HSE06 gives HfPtSSe<sub>3</sub> [P3m1, No. 156] (pressure: 1.5 GPa) a computed smallest direct gap of 1.558 eV. vdW-DF2 gives B2 iron monosilicide a density of states within about 0.4 eV of the Fermi level of 0.506 states/eV per atom. PET-OMat-S (machine-learned potential) predicts that cubic titanium monocarbide (uniaxially strained by +1.5% along [110]) has a volume of 10 Å³ per atom. When unstrained TiC (Fm-3m) is measured, the volume is 10.13 Å³/atom (diffraction). optB88-vdW gives Al<sub>2</sub>PbS<sub>4</sub> [I422, No. 97] a hole mass (harmonic mean over directions) of 1.186 m_e, a shear modulus (Hill average) of 21.87 GPa, a Young's modulus (Hill average) of 55.54 GPa, an elastic constant C11 of 57.22 GPa and an elastic constant C12 of 28.99 GPa.